First-principles data

## gamma-tungstic oxide
Slack's formula on r²SCAN+U's elastic constants results
lattice thermal conductivity at 300 K from the Slack model: 8.2 W/(m·K)

## Al2TeSe4 (I4/m)
derived from AMSET without the carriers' screening of phonons (r²SCAN's bands fitted to HSE06's, with spin-orbit coupling), and from the phonons' Boltzmann equation (r²SCAN) results
maximum p-type thermoelectric figure of merit at 600 K (κ_L scaled from 300 K): 0.126

## MgGeN2 (Pna21), temperature: 300
Boltzmann equation in PET-MAD, on a structure that the potential relaxed and DFT didn't results
ratio of coherences' conductivity κ_C to total lattice thermal conductivity at 300 K (Boltzmann equation, machine-learned force field): 0.38 %
Γ_4ph/Γ_total of heat-carrying modes (300 K, BTE, ML potential): 1.7 %
phonon mean free path at 50% cumulative lattice thermal conductivity at 300 K (BTE, machine-learning potential): 263.9 nm
lattice thermal conductivity along the a axis at 300 K from the Boltzmann transport equation with a machine learning interatomic potential: 61.13 W/(m·K)
κ_L along b at 300 K (BTE, MLIP): 59.90 W/(m·K)
lattice thermal conductivity along [001] at 300 K obtained by solving the BTE with MLIP force constants: 67.65 W/(m·K)

## ScInSn (Cmcm)
Eliashberg theory (on r²SCAN's linear response, with PBEsol's spin-orbit correction) results
r2SCAN electronic specific heat coefficient γ, including any spin-orbit correction: 5.90 mJ/(mol K²)
superconducting transition temperature from anisotropic Eliashberg theory in r2SCAN, including any correction for spin-orbit coupling: 0.5 K
electron-phonon coupling strength: 0.44
T_c (isotropic Migdal–Eliashberg): 0.4 K
clean-limit λ_L (r2SCAN, SOC-corrected where applicable): 51 nm
r2SCAN superconducting coherence length in the clean limit, including any spin-orbit correction: 1316 nm

## Fe4Ir (I4/m)
r²SCAN+rVV10 results
D_calc: 11.20 g/cc
formation energy ΔE_cp relative to the most competing phases: 4 meV atom⁻¹
atomization energy per atom: 5.59 eV atom⁻¹
D(E_F): 0.43 per eV per atom

## half-Heusler NbCoSn(100) surface, treated as non-magnetic
r2SCAN meta-GGA results
surface energy: 2.44 J/m²

## triclinic copper(II) tungstate (P-1)
r²SCAN with the gap of HSE06, with independent particles results
thin-film extinction coefficient (k) at λ = 248 nm: 0.26
n (film, λ = 248 nm): 2.52

## Li2GaBS4 (I-4), gap: HSE06
the Bethe-Salpeter equation (on r²SCAN's bands) results
E_b^BSE (lowest singlet exciton): 0.178 eV
energy spacing from the lowest singlet exciton (S_1) to the first nondark one: 178 meV
exciton singlet–triplet splitting: 25.8 meV

## SrZn2As2 (P-3m1)
DD-r²SCANH with spin-orbit coupling results
E_g^dir − E_g (DD-r2SCANH): 0.00 eV

## Mg2ZnBN3 (P63/mmc)
r2SCAN meta-GGA results
phononic thermal conductivity κ_ph parallel to the crystallographic a axis at 300 K from the BTE at the r2SCAN level: 38.89 W/(m·K)
component of the lattice thermal conductivity tensor along b at 300 K (DFT-r2SCAN, BTE): 38.89 W/(m·K)
lattice contribution to the c-axis thermal conductivity at 300 K from Boltzmann transport theory at the r2SCAN level: 17.55 W/(m·K)
phonon mean-free-path at a normalised accumulated thermal conductivity of 0.5 at 300 K (Peierls–Boltzmann equation, r²SCAN): 47.4 nm
average lattice thermal conductivity κ_L at 300 K without isotope scattering (Boltzmann transport equation, r2SCAN): 34.54 W/(m·K)
four-phonon contribution to the total scattering rate of heat-carrying phonons at 300 K (BTE, r2SCAN): 7.9 %

## T2-MgAl2C2
PBEsol, with HSE06's band energies results
product of the hole mobility and the 3/2 power of the relative DOS effective mass: 360 cm2/V·s
in-plane hole mobility (ab plane of a tetragonal, trigonal or hexagonal crystal): 24 cm2/V·s

## NdCd4O(BO3)3(010) surface (Cm)
r2SCAN meta-GGA results
surface energy: 1.31 J/m²

## AgCuHgSnTe4 (I-4), temperature: 300
HSE06 hybrid DFT results
BTE-calculated κ_latt in the direction of easiest heat flow at 300 K (DFT-HSE06): 1.79 W/(m·K)
direction-averaged LTC in the isotopically pure limit at 300 K (phonon BTE at the HSE06 level): 1.73 W/(m·K)
four-phonon scattering rate normalized to the total rate for heat-carrying phonons at 300 K (BTE at the HSE06 level): 21.0 %
κ-weighted median phonon MFP (HSE06, BTE, 300 K): 154.8 nm
κ_L along a at 300 K (HSE06, BTE): 1.79 W/(m·K)
κ_L along b at 300 K (BTE, HSE06): 1.79 W/(m·K)

## Ga4GeSb2Se (I-4)
r²SCAN with independent particles and G0W0's gap, at long wavelengths results
static birefringence Δn (IPA): 0.039
static refractive index in the independent-particle approximation: 3.61

## KAuSe (Cmcm)
r²SCAN+rVV10 results
r2SCAN-BTE phonon thermal conductivity at 300 K, maximised over all directions: 1.57 W/(m·K)
κ_L enhancement of the isotopically pure crystal over natural abundance at 300 K in r2SCAN with van der Waals interactions: 0.5 %

## Hf2Pd (I4/mcm)
r2SCAN meta-GGA results
heat of formation: -0.45 eV atom⁻¹

## CaSnO3 (R-3)
optB86b-vdW results
heat of formation: -2.44 eV atom⁻¹

## NaDyPb6 (P4/mmm)
r²SCAN, with independent particles results
thin-film extinction coefficient (k) at λ = 365 nm: 3.09
n (film, λ = 365 nm): 1.18

## SrAg2Ga (Pnma)
r2SCAN meta-GGA results
magnetic moment: 0.00 μB per atom

## CaPtGa3 (I4mm)
r2SCAN meta-GGA results
heat of formation: -0.72 eV atom⁻¹

## ScAlO3 (P21/m), temperature: 300, mass of: Sc, mass: 96.0
Boltzmann equation in PET-MAD, on a structure that the potential relaxed and DFT didn't, with Sc's mass set to 96 results
coherence fraction κ_C/κ_L at 300 K (MLIP, BTE, one element's mass changed): 1.40 %
4ph share of the total scattering rate of heat-carrying phonons at 300 K (phonon BTE with an ML potential, mass substitution on one element): 2.4 %
Λ_50 at 300 K (phonon BTE, MLIP, mass of one element changed): 112.3 nm
a-axis phonon thermal conductivity κ_ph at T = 300 K (Boltzmann transport, machine-learned force field, one element's mass artificially changed): 16.36 W/(m·K)
BTE-calculated LTC along the b axis at 300 K using a machine-learned force field with one element assigned a different mass: 31.18 W/(m·K)
c-axis lattice thermal conductivity κ_l at T = 300 K from Boltzmann transport with a machine-learning force field (MLFF) and a modified mass for one atomic species: 17.46 W/(m·K)

## Li2TeCl6 (P-31m)
r²SCAN+rVV10 results
G: 18 GPa
E: 45 GPa

## Mn3WO6 (R-3)
r2SCAN meta-GGA results
largest local moment: 4.04 μB
magnetization: 0.00 T
energy of the lowest non-ferromagnetic order relative to the ferromagnetic state: -33 meV per magnetic atom
lab value: Mn3WO6 (Ni3TeO6-type, R3): ordered moment = 4.4 μB (for Mn, 5 K, neutron powder diffraction)

## CaPt3O6 (Cmmm)
r2SCAN meta-GGA results
r2SCAN-BTE phonon thermal conductivity at 300 K, maximised over all directions: 51.61 W/(m·K)